{"formula": "orthorhombic CuGe2P3", "sg": "Imm2", "xc": "r2SCAN", "remark": "without LO-TO splitting", "highest optical phonon frequency at Γ [cm-1]": 404}
{"formula": "cubic BAs", "sg": "F-43m", "xc": "PBEsol", "remark": "without LO-TO splitting", "highest optical phonon frequency at Γ [cm-1]": 691, "observed": "highest zone-centre phonon 698 cm⁻¹ (zinc blende, single crystal, 294 K, Raman spectroscopy)"}
{"formula": "cubic MnAu2Ga", "sg": "Fm-3m", "xc": "MACE-MPA-0 (machine-learned potential)", "remark": "without LO-TO splitting", "highest optical phonon frequency at Γ [cm-1]": 152}
{"formula": "trigonal CoIn2SnBi", "sg": "P3m1", "xc": "r2SCAN", "remark": "without LO-TO splitting", "highest optical phonon frequency at Γ [cm-1]": 197}
{"formula": "trigonal CuPd2In3", "sg": "P-3m1", "xc": "PBEsol", "remark": "without LO-TO splitting", "highest optical phonon frequency at Γ [cm-1]": 161}
{"formula": "monoclinic HfO2", "case": "sheared by +2.25% between the [001] and [010] axes", "xc": "r2SCAN", "remark": "without LO-TO splitting", "highest optical phonon frequency at Γ [cm-1]": 772, "observed": "unstrained HfO2 (P21/c): highest zone-centre phonon 773 cm⁻¹ (Raman scattering)"}
{"formula": "In3AlP4", "sg": "R3m", "case": "+1.5% shear strain between [11-20] and [0001]", "xc": "r2SCAN", "remark": "without LO-TO splitting", "highest optical phonon frequency at Γ [cm-1]": 437}
{"formula": "α-quartz GeO2", "case": "under biaxial strain of -3% in the (0001) plane", "xc": "HSE06", "remark": "without LO-TO splitting", "highest optical phonon frequency at Γ [cm-1]": 966, "observed": "unstrained GeO2 (P3121): highest zone-centre phonon 960 cm⁻¹ (Raman)"}
{"formula": "Cs2Al2P2S", "sg": "C2/m", "case": "+2% biaxial strain in the (001) plane", "xc": "PET-OMat-S (machine-learned potential)", "remark": "without LO-TO splitting", "highest optical phonon frequency at Γ [cm-1]": 402}
{"formula": "Pb3Hg3SeTe5", "sg": "Pmm2", "xc": "PBEsol", "remark": "without LO-TO splitting", "highest optical phonon frequency at Γ [cm-1]": 143}
{"formula": "tetragonal TiCoPtGa", "sg": "I-4m2", "xc": "r2SCAN", "remark": "without LO-TO splitting", "highest optical phonon frequency at Γ [cm-1]": 288}
{"formula": "hexagonal SrCd2Ag3", "sg": "P6/mmm", "xc": "PBEsol", "remark": "without LO-TO splitting", "highest optical phonon frequency at Γ [cm-1]": 176}